Experimentally, unstrained WSe2 (P63/mmc) has a highest zone-centre phonon of 310 cm⁻¹ (resonant Raman scattering). We ran GFN1-xTB (tight binding) on 2H-WSe2 (biaxially strained by -2% in the (0001) plane) (remark: without LO-TO splitting) and found that its ω_max(Γ) is 318 cm-1. We ran revPBE+D3(BJ) on a sheet of BiSb5Se3Te6 (-1.5% uniaxial strain along a shortest lattice vector) and found that its CBM depth below vacuum is 4.12 eV. When ordered Sc0.5Ga0.5N (P3m1) (biaxially strained by +2% in the (11-20) plane) is calculated with GW (G₀W₀@PBE), the calculated min. direct gap is 2.819 eV. We ran PBE on MgZnTe2 (P3m1) (+2% biaxial strain in the (0001) plane) and found that its calculated band gap is 1.04 eV. We ran GW (G₀W₀@PBE) on AgCu3OS (R3m) and found that its calculated min. direct gap is 1.788 eV. We ran GFN1-xTB (tight binding) on zinc-blende BeSe (+2% uniaxial deformation along [110], cell otherwise fixed) and found that its energy difference ΔE with respect to the unstrained lattice is 3.943 meV/atom and its uniaxial stress (tension positive) is 3.627 GPa. When PbCdS2 (I4/mcm) (at 4.5 GPa) is calculated with SevenNet-0 (machine-learned potential), the volume is 21.7 Å³/atom. In the lab, unstrained InP (F-43m) shows a band gap of 1.35 eV (300 K). We ran HSE06@PBE on zinc-blende InP (biaxially strained by -1% in the (001) plane) and found that its calculated band gap is 1.10 eV. When Hf2GeO6 (Immm) is calculated with SevenNet-l3i5 (machine-learned potential), the formation energy per atom is -2.62 eV atom⁻¹. We ran r²SCAN on Al8P5As3 (Pm) (remark: doubtful: it includes the strain energy of another functional's geometry) and found that its formation energy per atom is -0.69 eV atom⁻¹. We ran PBEsol on Ca2Mg2HfScGe4 (Amm2) (biaxially strained by -0.8% in the (001) plane) and found that its maximum first-shell bond length around germanium is 3.012 Å and its out-of-plane strain normal to (001) is 0.379 %. We ran r²SCAN on CaRuO3 (Imma) (remark: doubtful) and found that its formation energy per atom is -2.05 eV atom⁻¹. We ran MACE-MPA-0 (machine-learned potential) on KBiSn2O6 (P4/mmm) (remark: without LO-TO splitting) and found that its ω_max(Γ) is 719 cm-1. We ran PBEsol on ordered In0.5Al0.5S0.75Se0.25 (Pm) (biaxially strained by -0.75% in the (010) plane) (remark: doubtful) and found that its electron effective mass is 0.39 m₀. We ran PBE on CuAu-ordered GaP0.5As0.5 (biaxially strained by +1% in the (100) plane) (remark: doubtful) and found that its total (electronic + ionic) dielectric constant is 16.0. When L12 Fe3Pt (biaxially strained by +1% in the (001) plane) is calculated with EAM (force field), the lowest optical-branch frequency at the BZ center (negative for an imaginary mode) is 140.9 cm-1. When BaMgSe2 (R-3m) is calculated with PBE+D4, the calculated band gap is 1.70 eV. We ran PET-MAD-S 1.6 (machine-learned potential) on cryolite-type Na3LuF6 (P21/c) and found that its formation energy per atom is -3.55 eV atom⁻¹. When Bi3AsO7 (P-1) (biaxially strained by +0.5% in the (001) plane) is calculated with SevenNet-l3i5 (machine-learned potential), the volume is 14.7 Å³/atom. We ran PBE+D3(BJ) on BiNbC2 (P63mc) and found that its N(E) within ~0.2 eV of E_F is 0.189 states/eV per atom. We ran PBE+D3(BJ) on wurtzite CdSe (P63mc) (remark: without LO-TO splitting) and found that its ω_max(Γ) is 186 cm-1. When NbSi2 (I4/mmm) (on the lattice of WSi2) is calculated with PBE, the N(E) within ~0.2 eV of E_F is 0.320 states/eV per atom and the average v_F is 6.748 10⁵ m/s. As measured, YH2 (Fm-3m) has a Debye temperature of 537 K. We ran LDA on delta-YH2 (Fm-3m) and found that its elastic stiffness coefficient c44 is 72.67 GPa, its polycrystalline Poisson's ratio ν (Hill average) is 0.256, its longitudinal sound velocity v_l (polycrystalline) is 6.023 km s⁻¹, its speed of sound (shear waves, polycrystal) is 3.450 km s⁻¹ and its Debye temperature derived from elastic moduli is 510.7 K. We ran GFN1-xTB (tight binding) on AlB3N4 (Imm2) (external pressure of 2 GPa) and found that its volume is 10.2 Å³/atom. We ran SevenNet-0 (machine-learned potential) on Ta2AsP (P-6m2) (+2% uniaxial strain along [11-20]) and found that its energy difference ΔE with respect to the unstrained lattice is 2.934 meV/atom and its uniaxial stress (tension positive) is 2.808 GPa. Experimentally, LuPtBi (F-43m) has a Debye temperature of 190 K (cubic half-Heusler, calorimetric, specific heat). We ran PET-OMat-S (machine-learned potential) on half-Heusler LuPtBi and found that its longitudinal sound velocity v_l (polycrystalline) is 3.433 km s⁻¹, its speed of sound (shear waves, polycrystal) is 1.834 km s⁻¹ and its Debye temperature derived from elastic moduli is 209.5 K. When InGaPAs (P3m1) (+2.4% biaxial strain in the (0001) plane, other dimensions held) is calculated with LDA, the lowest optical-branch frequency at the BZ center (negative for an imaginary mode) is 55.17 cm-1. When ordered Sc0.8In0.2N (Immm) is calculated with PBEsol (remark: doubtful), the total (electronic + ionic) dielectric constant is 46.6. When ordered Mg0.5Zn0.5O (P-4m2) (applied [110]–[001] shear of +3.6%) is calculated with PBEsol, the lowest optical-branch frequency at the BZ center (negative for an imaginary mode) is 111.1 cm-1. We ran PBE on ordered In0.75Ga0.25P0.75As0.25 (Ima2) and found that its density ρ is 4.701 g/cc, its average nearest-neighbor distance is 2.493 Å, its lattice parameter a is 8.337 Å, its length of lattice vector b is 8.355 Å and its unit-cell parameter c is 11.80 Å. When ordered W0.5Mo0.5O2 (P-6m2) (-1% [1-100] uniaxial strain) is calculated with LDA, the calculated min. direct gap is 1.214 eV. When CdI2-type NiO2 (biaxially strained by +0.5% in the (0001) plane) is calculated with r²SCAN, the calculated band gap is 1.21 eV.